Simulation summary

Compound; Symmetry; Case; Functional; Remark; Calculated band-gap energy [eV]; observed
rhombohedral ScY3O6; R3, rhombohedral; uniaxial [0001] strain of +1.6%; hybrid DFT (HSE06); -; 6.36; -
La4Sc4Ge4CN; Cmmm; +2.4% uniaxial strain along [100]; SG4; -; 0.00; -
triclinic C6H4F4Br2P2; P-1, triclinic; at a pressure of 3 GPa; DFT-LDA; -; 2.22; -
TiAlB4; P6/mmm; +1.5% biaxial strain in the (11-20) plane; rMS-RPBEl; -; 0.00; -
Ca2V3O8; C2/m; -; hybrid DFT (HSE06); -; 2.48; -
trigonal LaSiNbO6; P-31c, trigonal; -; hybrid DFT (HSE06); -; 4.80; -
CoIr3Ge2; P-6m2; at 6 GPa; DFT (PBEsol); -; 0.00; -
trigonal Nb2CSTe; P3m1, trigonal; -; optB88-vdW; -; 0.00; -
YTiGe; P4/nmm; -; AM05; -; 0.00; -
C20H16Cl4Cu4P4; P-1; -; DD-RSH-CAM; -; 3.48; -
VCr2InB4; Pmmm; -; N12; -; 0.00; -
zircon-type ScVO4; I41/amd; -1.2% uniaxial strain along [001]; hybrid DFT (HSE06); -; 4.29; unstrained ScVO4 (I41/amd): optical gap 3.49 eV (77 K, lowest band of the luminescence excitation spectrum)
rhombohedral cesium lead fluoride; -; -; DFT-LDA; -; 3.35; -
tetragonal Sn6Ge2TeSe7; I4/mmm, tetragonal; -; DFT (PBEsol); -; 0.00; -
monoclinic Fe2S3N; Cc, monoclinic; -; HSE12s; doubtful; 1.04; -
tetragonal Co12NbTaTi2; P4/mmm, tetragonal; -; WC; -; 0.00; -
Ge3Si4C3; Cm; at 16 GPa; MN15-L; -; 0.00; -
rhombohedral SnZnCl6; R-3, rhombohedral; -; hybrid DFT (HSE06); -; 3.19; -
CoNiAgCu; Pmm2; -1% uniaxial strain along [001]; DFT (PBEsol); -; 0.00; -
CoAg8; I4/mmm; -; DFT (PBEsol); -; 0.00; -
monoclinic BaGe3Te4; Pm, monoclinic; -; hybrid DFT (HSE06); -; 0.84; -
W2FePt9; P4/mmm; -; HISS; -; 0.00; -
cubic CdBa2SeO6; Fm-3m, cubic; -; hybrid DFT (HSE06); -; 1.77; -
Ag2Al2SeS3; C2/m; on the lattice of In2Al2SeS3; hybrid DFT (HSE06); -; 3.04; -